Computed values

| Compound | Symmetry | System | Theory | Remark | Highest Γ-point phonon frequency [1/cm] | measured |
|---|---|---|---|---|---|---|
| SnCSi2O8 | C2 | - | MACE-MPA-0 (machine-learned potential) | without LO-TO splitting | 1108 | - |
| beta-Si3N4 | P63/m | 15 GPa | SevenNet-l3i5 (machine-learned potential) | without LO-TO splitting | 1086 | Si3N4 (P63/m) at ambient pressure: highest zone-centre phonon 1047 cm⁻¹ (Raman) |
| alpha-Sn | Fd-3m | - | PBE | without LO-TO splitting | 173 | Sn (alpha (diamond cubic), Fd-3m): highest zone-centre phonon 196.7 cm⁻¹ (film, 300 K, Raman mapping) |
| Pb2HfSnO6 | I4/m | - | SevenNet-l3i5 (machine-learned potential) | without LO-TO splitting | 736 | - |
| AlZrCN | P4/mmm | -0.75% biaxial strain in the (001) plane | PBEsol | without LO-TO splitting | 603 | - |
| YSc2N3 | I4/mmm | (001) biaxial strain, ε = +1.6% | rev-vdW-DF2 | without LO-TO splitting | 593 | - |
| LiGaMo2O8 | P-1 | - | r2SCAN | without LO-TO splitting | 995 | - |
| ScTa2Fe | P4/mmm | - | SevenNet-l3i5 (machine-learned potential) | without LO-TO splitting | 165 | - |
| wurtzite AlAs | P63mc | - | PBE+D3 | without LO-TO splitting | 358 | AlAs (zinc blende, F-43m): highest zone-centre phonon 363 cm⁻¹ (Raman) |
| ordered Cd0.5Hg0.5BeS2 | P3m1 | uniaxially strained by -0.75% along [0001] | PBEsol | without LO-TO splitting | 618 | - |
| HfNF | F-43m | uniaxially strained by -1.2% along [111] | PBEsol | without LO-TO splitting | 547 | - |
| Rb2PtCl4 | P4/mmm | lattice parameters set to Cs2PtCl4 values | r2SCAN | without LO-TO splitting | 321 | - |
| Ca2La | Fd-3m | - | PET-OMAD-S (machine-learned potential) | without LO-TO splitting | 326 | - |
| ordered InP0.5As0.5 | P3m1 | - | PBE | without LO-TO splitting | 288 | - |
| SrHfSi3O9 | P-6c2 | - | MACE-MPA-0 (machine-learned potential) | without LO-TO splitting | 1058 | - |
| SnCdSSe | - | sheet | PET-MAD-S 1.6 (machine-learned potential) | doubtful: it relaxed to a cell whose proportions differ from the given one's by over 8%; without LO-TO splitting | 279 | - |
| ordered HfSiSe0.5S0.5 | P4mm | - | PBE | without LO-TO splitting | 343 | - |
| ordered Cd0.5Hg0.5S | P-4m2 | - | MACE-MPA-0 (machine-learned potential) | without LO-TO splitting | 255 | - |
| cubic perovskite BiAlO3 | Pm-3m | - | PBEsol | without LO-TO splitting | 705 | - |
| wurtzite SiGe | P63mc | +2.4% biaxial strain in the (10-10) plane, other dimensions held | PET-OMat-S (machine-learned potential) | without LO-TO splitting | 384 | Si0.5Ge0.5 (diamond-type random alloy, Fd-3m): highest zone-centre phonon 490 cm⁻¹ (film, 300 K, Raman scattering) |
| Sb2S3 | C2/m | (001) biaxial strain, ε = +1.5% | PBE+D3(BJ) | without LO-TO splitting | 314 | - |
| Ba2ZrPbO6 | Fm-3m | on the lattice of Ba2ZrTiO6 | PBE | without LO-TO splitting | 845 | - |
| tetragonal HfO2 | - | uniaxially strained by +1.5% along [001] | PBEsol | without LO-TO splitting | 677 | unstrained HfO2 (P21/c): highest zone-centre phonon 773 cm⁻¹ (Raman scattering) |
| Mg2AsBr | R3m | - | PBE | without LO-TO splitting | 332 | - |
| cinnabar-type HgSe | P3121 | (10-10) biaxial strain, ε = +1.5% | PBEsol | without LO-TO splitting | 210 | unstrained HgSe (F-43m): highest zone-centre phonon 132 cm⁻¹ (far-infrared reflectivity) |
| AuAg3Sn4 | P2/m | - | PET-OMAD-S (machine-learned potential) | without LO-TO splitting | 190 | - |
| wurtzite BN | - | - | SevenNet-0 (machine-learned potential) | without LO-TO splitting | 1375 | BN (hexagonal, AA' stacking, P63/mmc): highest zone-centre phonon 1366 cm⁻¹ (Raman spectroscopy) |
| AlB2-type ScB2 | - | [1-100] axis strained by -1.5%, remaining dimensions unchanged | r2SCAN | without LO-TO splitting | 796 | - |
| ordered In0.5Ga0.5N | P3m1 | - | PET-OMAD-S+D3(BJ) (machine-learned potential) | without LO-TO splitting | 658 | - |
| VH | Fm-3m | on the lattice of CoH | PBEsol | without LO-TO splitting | 1400 | - |
| Mg2GeO2S2 | Cm | - | MACE-MPA-0 (machine-learned potential) | without LO-TO splitting | 553 | - |
| TaAl12 | Im-3 | - | MACE-MPA-0 (machine-learned potential) | without LO-TO splitting | 314 | - |